Calculated properties

1. K2CoI3F (Cm): r2SCAN+U (remark: the magnetic order is undecided) largest atomic moment 2.41 μB, magnetisation 0.12 T, lead of parallel spins over the best other order 0.0 meV per magnetic atom
2. vanadium(IV) fluoride (Pmna): r2SCAN+U+rVV10 magnetic moment 0.0 μB per atom
3. NaCoFeF6 (P312): r2SCAN+U density 3.72 g/cm³, energy above competing phases 13 meV/atom
4. ordered K0.5Li0.5Si (C2/c): HSE06 hybrid DFT calculated band gap 1.2 eV
5. tetragonal Rb2KScF6: HSE06 hybrid DFT calculated least direct gap 8.89 eV
6. manganese silicide (Mn4Si) (I4/m): r2SCAN meta-GGA formation energy -0.2 eV per atom
7. lacunar spinel GaV4Se8 (F-43m): GGA-PBE volume 21 Å³ per atom; vs experiment: volume = 20.02 Å³/atom (diffraction)
8. Li2Mn5Ga5 intermetallic (P4/mmm): r2SCAN meta-GGA density 6.11 g/cm³, cohesive energy 3.01 eV/atom, states at Fermi level 0.33 per eV per atom
9. tantalum rhenium boride (Ta5ReB4) (P4/m): GGA-PBE shear modulus 202 GPa, Young's modulus 490 GPa
10. BaIrSbF (P4/mmm): r2SCAN meta-GGA density 8.58 g/cm³, energy above competing phases 30 meV/atom, cohesive energy 5.08 eV/atom, states at Fermi level 0.32 per eV per atom
11. Tl2CuNiCl6 (I4/mmm): r2SCAN+U magnetic moment 0.0 μB per atom
12. cesium gold telluride (CsAuTe) (Pmma): r2SCAN+rVV10 density 6.51 g/cm³, energy above competing phases -56 meV/atom, cohesive energy 3.16 eV/atom
13. barium yttrium iron oxide (BaYFe2O5) (P4/mmm): GGA-PBE magnetic moment 0.0 μB per atom
14. FeV2SbO8 (Imm2): r2SCAN+U magnetic moment 0.0 μB per atom
15. ThMnNi4 intermetallic (P-62m): r2SCAN meta-GGA density 9.89 g/cm³, energy above competing phases 54 meV/atom, cohesive energy 4.94 eV/atom, states at Fermi level 0.76 per eV per atom
16. omeiite (OsAs2) (Pnnm): GGA-PBE magnetic moment 0.0 μB per atom
17. FeNbSe3 (P21/m): r2SCAN+rVV10 calculated band gap 0.0 eV
18. iron orthoniobate (I41md): a study of an altermagnet's splitting in HSE06 (with r2SCAN's k-mesh correction) mean altermagnetic splitting in HSE06 0.120 eV
19. lithium beryllium hydride (LiBeH3) (C2221): r2SCAN meta-GGA magnetic moment 0.0 μB per atom
20. hafnium rhodium aluminum boride (Hf2Rh5AlB2) (P4/mbm): GGA-PBE magnetic moment 0.0 μB per atom
21. GdYbON (R3m): r2SCAN meta-GGA (remark: the magnetic order is undecided) largest atomic moment 6.91 μB, magnetisation 1.39 T, size of the spin polarisation at Fermi level 85 %, lead of parallel spins over the best other order 2 meV per magnetic atom
22. Eu4N2HBr (R-3m): r2SCAN+U, with Eu²⁺ and U = 5 eV position of the lowest empty 4f level by r2SCAN+U 10.5 eV, position of the highest filled 4f level by r2SCAN+U 0.6 eV
23. La2OSe2 (P21/c): HSE06 hybrid DFT volume 25 Å³ per atom
24. GdOF (I4/m), gap: HSE06, wavelength: 589, thickness: 500: r2SCAN meta-GGA calculated Kane energy of the transition across the least direct gap 0.00 eV